Calculated properties

HSE12 predicts that the (11-20) surface plane of K<sub>4</sub>Sb<sub>2</sub>Zn (space group R-3m) (14.8 Å thick film) has a calculated lowest direct bandgap of 1.189 eV.

HISS predicts that the (1 1 0) surface plane of antifluorite GeMg<sub>2</sub> (space group Fm-3m) (13.5 Å thick film) has a calculated lowest direct bandgap of 1.054 eV. Measurements on bulk GeMg2 (fluorite, Fm-3m) find a smallest direct gap of 1.6 eV (Γ15 to Γ1 transition, from optical spectra).

DFT-LDA predicts that a sheet of SbSeCl (space group R-3m) (1 layer) has a calculated lowest direct bandgap of 1.615 eV.

HISS gives the (0 1 0) surface plane of CsSe<sub>2</sub>TeTl (space group C2/m) (8.1 Å thick film) a calculated lowest direct bandgap of 0.671 eV.

SOGGA gives GaO<sub>4</sub>V (space group Cmcm) a calculated lowest direct bandgap of 3.333 eV.

HISS+SOC gives HgS<sub>3</sub>Se<sub>2</sub>Zn<sub>4</sub> (space group Imm2) a calculated lowest direct bandgap of 2.356 eV.

hybrid DFT (HSE06) predicts that the (11-20) surface plane of FrLuS<sub>2</sub> (space group R-3m) (9.9 Å thick film) has a calculated lowest direct bandgap of 2.847 eV.

vdW-DF3-opt1 predicts that BiClF<sub>2</sub> (space group Cmcm) has a calculated lowest direct bandgap of 3.418 eV.

HSE06+D3 predicts that an ultrathin sheet of S<sub>3</sub>Ti (space group Cmcm) (layer count 3) has a calculated lowest direct bandgap of 1.024 eV and a harmonic average of the effective mass of holes over crystal directions of 0.441 m_0. Experimentally, bulk S3Ti (P21/m) has an optical gap of 1.0 eV (rounded literature value).

HSEsol predicts that the (0 1 0) surface plane of MgS<sub>2</sub>SeZn<sub>2</sub> (space group Imm2) (11.8 Å thick film) has a calculated lowest direct bandgap of 3.167 eV.

WC predicts that the (100) surface of Zn3Sb2 (space group P-1) (8.4 Å film) has a calculated lowest direct bandgap of 0.627 eV.

DFT (PBEsol) gives the (1 0 0) surface plane of IrO<sub>4</sub>Ta (space group C2/m) (5.9 Å thick film) a calculated lowest direct bandgap of 1.025 eV.

DFT (r2SCAN) predicts that the (010) surface of CaLaAgSe3 (space group P21/m) (8.3 Å film) has a calculated lowest direct bandgap of 2.515 eV.

HSE06+D3 predicts that an ultrathin sheet of AgP<sub>2</sub>ScSe<sub>6</sub> (space group P-31c) (layer count 3) (remark: doubtful: the cell may not be fully relaxed) has a calculated lowest direct bandgap of 2.691 eV.

HSEsol predicts that ClIPdSe (space group P-1) has a calculated lowest direct bandgap of 1.510 eV.

r2SCAN+SOC predicts that the (0 1 0) surface plane of AlIn<sub>4</sub>PSb<sub>4</sub> (space group Imm2) (11.2 Å thick film) has a calculated lowest direct bandgap of 0.740 eV.

hybrid DFT (HSE06) gives Cd<sub>2</sub>MgSSe<sub>2</sub> (space group P3m1) a calculated lowest direct bandgap of 1.791 eV and a harmonic average of the effective mass of holes over crystal directions of 0.543 m_0.

HISS gives the (100) surface of KPbF2Br (space group Cmcm) (8.9 Å film) a calculated lowest direct bandgap of 5.440 eV.

hybrid DFT (HSE06) predicts that the (1 0 0) surface plane of Bi<sub>2</sub>CsF<sub>7</sub> (space group Cmmm) (14.5 Å thick film) has a calculated lowest direct bandgap of 4.818 eV.

HISS predicts that Al<sub>2</sub>AsB<sub>3</sub>P<sub>4</sub> (space group R3m) has a calculated lowest direct bandgap of 2.699 eV.

DFT (r2SCAN) gives the (100) surface of CaAl2Te4 (space group I422) (8.0 Å film) a calculated lowest direct bandgap of 2.358 eV.

r2SCAN+rVV10 predicts that HfPtSe<sub>6</sub>Zr (space group Cm) has a calculated lowest direct bandgap of 0.937 eV.

r2SCAN+rVV10 predicts that La<sub>2</sub>O<sub>6</sub>U (space group P-3m1) has a calculated lowest direct bandgap of 2.439 eV.

DFT-LDA predicts that the (100) surface of Cd5S2Te3 (space group Imm2) (4.4 Å film) has a calculated lowest direct bandgap of 2.099 eV.